Simulation summary

At the r2SCAN meta-GGA level, Au5Si2Sr (Immm) shows a cell volume per atom of 19.6 A^3/atom.

According to r2SCAN meta-GGA, Rh2Zn2Al7 (C2/m) has a cell volume per atom of 14.8 A^3/atom.

According to r²SCAN+rVV10, Ag2Ba3Bi4 (C2/m) has a cell volume per atom of 33.8 A^3/atom.

According to r2SCAN meta-GGA, Ga2Ni9Te (P4/mmm) has a cell volume per atom of 11.6 A^3/atom.

According to r2SCAN meta-GGA, Heusler AgAuZn2 has a cell volume per atom of 15.5 A^3/atom. In the lab, it shows a volume of 15.60 Å³/atom (diffraction).

At the r²SCAN+rVV10 level, Cl6CsSmSr (P-31c) shows a cell volume per atom of 36.9 A^3/atom.

At the r2SCAN meta-GGA level, AgCsO8Se2 (C2/m) shows a cell volume per atom of 16.9 A^3/atom.

According to r²SCAN+U, F6MnMoTl (P-31c) has a cell volume per atom of 18.1 A^3/atom.

According to r2SCAN meta-GGA, Fe4Ni (I4/m) has a cell volume per atom of 11.6 A^3/atom.

According to r²SCAN+rVV10, CaLa2As2 (P4/mbm) has a cell volume per atom of 27.6 A^3/atom.

At the r2SCAN meta-GGA level, FeNi3Pt4 (I4/mmm) shows a cell volume per atom of 13.3 A^3/atom.

According to r2SCAN meta-GGA, TbFe6Ge6 (Cmcm) has a cell volume per atom of 14.3 A^3/atom. In experiments on it, the volume is 14.19 Å³/atom (diffraction).